Calculations on EuAsO4 in I41/a with PBEsol yield a f → unoccupied band transition energy within Hubbard-I of 8.4 eV.
Calculations on AlNiGd in P-62m with r2SCAN yield a net magnetic moment μ of 2.45 Bohr magnetons per atom.
Calculations on CaCO3 in Ama2 with HSE06 yield a computed smallest valence-to-conduction band separation at the same k-point of 7.04 eV.
With r2SCAN, we obtain for AuLi₄Cs in I4/mcm a ΔEf of -0.18 eV atom⁻¹.
With r2SCAN, we obtain for HgYCsTe₃ in Cmcm a net magnetic moment μ of 0.00 Bohr magnetons per atom.
With r2SCAN, we obtain for hR6-CaSi₂ a bulk modulus B of 67 GPa.
With r²SCAN, at 300 K with vibrations, we obtain for HfO₂ in Pca2₁ an equilibrium volume at 300 K (r2SCAN + phonons) of 11.23 Å3/atom. As measured, HfO2 (P21/c) has a volume of 11.53 Å³/atom (diffraction).
Calculations on Rb2Be2O3 in P21/c with r2SCAN yield a density of 3.13 g/cm3, an E_compound − E_competing phases of 35 meV/atom and an energy of cohesion of 4.75 eV atom⁻¹.
With r2SCAN, we obtain for Sc3Fe4Ge4 in Immm a maximum local moment m_max of 2.55 μB, a magnetic polarization J of 0.00 T, a spin polarization ratio at the Fermi energy (absolute value) of 0.0 % and a lowest energy among non-FM spin configurations, referenced to FM of -50 meV per magnetic atom.
With PBE, we obtain for Sc4Pt7Al6 in Im-3m a computed band gap of 0.00 eV.
With the Bethe-Salpeter equation (on r²SCAN's bands, from HSE06's gap), we obtain for elpasolite BiNaCs₂F₆ (gap: HSE06) an optical gap (first bright exciton, based on the HSE06 fundamental gap) of 4.60 eV.
With r²SCAN+rVV10, we obtain for SbSiTe3 in R-3 a ΔEf of -0.14 eV atom⁻¹.